Simulation summary

DFT (PBEsol) predicts that MgAlIn2 in I-4m2 has a volume of 21.8 Å³/atom.
Measurements on TaAs (I41md) find a highest zone-centre phonon of 260.9 cm⁻¹ (non-centrosymmetric body-centred tetragonal, single crystal, 300 K, polarized Raman scattering). SevenNet-0+D3(BJ) (machine-learned potential) gives tantalum monoarsenide in I4_1md (remark: without LO-TO splitting) a top optical phonon of 228 cm-1.
DFT (r2SCAN) predicts that cobalt titanium trioxide in R-3 has a net moment of 0.60 μB/atom.
DFT (PBEsol) gives Y2Ga in I4/mcm (remark: without LO-TO splitting) a top optical phonon of 166 cm-1.
PET-OMat-S (machine-learned potential) predicts that KBeSb in P6_3/mmc has an energy of formation of -0.23 eV/atom.
SCAN predicts that PbGe3 in I-42d has a calculated band gap of 0.00 eV.
DFT (PBEsol) predicts that ordered MgTe0.5S0.25Se0.25 in Pmm2 has a mean electron mass of 0.22 m_e.
LC-ωPBE gives Sr2ScTaO6 in R-3 (remark: without LO-TO splitting) a top optical phonon of 873 cm-1.